GdFe₂Si₂ [I4/mmm]; r²SCAN; enthalpy of formation: -0.55 eV atom⁻¹
Li₄VO₄F [P2₁]; r²SCAN; enthalpy of formation: -2.68 eV atom⁻¹
β-BiF₃, no spin; r²SCAN+rVV10; enthalpy of formation: -2.67 eV atom⁻¹; vs measured: BiF3 (Pnma): formation enthalpy -899.6 kJ/mol, or -2.331 eV/atom (solution calorimetry)
CeSCl [Pbca]; HSE06+D3; enthalpy of formation: -2.60 eV atom⁻¹
Ba₅Bi₂O₂ [Cc]; HSEsol; enthalpy of formation: -1.84 eV atom⁻¹
Fe2CoGa [F-43m]; r²SCAN; enthalpy of formation: -0.12 eV atom⁻¹
KNO₃ phase IV; r²SCAN+rVV10; enthalpy of formation: -1.11 eV atom⁻¹; vs measured: formation enthalpy -117.76 kcal/mol (niter, 298 K)
ThOS [P4/nmm]; r²SCAN; enthalpy of formation: -3.36 eV atom⁻¹